With DFT (PBEsol), we obtain for B2 AgLa (ε_biax = +2% in the (001) plane) a density of states within about 0.2 eV of the Fermi level of 1.043 states/eV per atom, a mean Fermi velocity of 4.785 10⁵ m/s, an energy relative to the unstrained cell of 0.273 meV/atom and a mean in-plane stress, positive in tension of 0.456 GPa.

Calculations on Pb3Si3C4Ge2 (P3m1) (at the lattice parameters of Sn3Si3C4Ge2) with r2SCAN meta-GGA yield a density of states within about 0.4 eV of the Fermi level of 0.165 states/eV per atom.

With DFT (PBEsol), we obtain for LiAlH4 (P-43m) (ε_biax = +0.75% in the (110) plane) (remark: without LO-TO splitting) a highest zone-center phonon of 1884 cm⁻¹. Experimentally, unstrained LiAlH4 (alpha, monoclinic, P21/c) has a highest zone-centre phonon of 1829 cm⁻¹ (powder, 300 K, Raman spectroscopy).

Calculations on MgZn4O5 (R3m) (under 5 GPa) with r2SCAN meta-GGA yield an electron effective mass of 0.23 electron masses.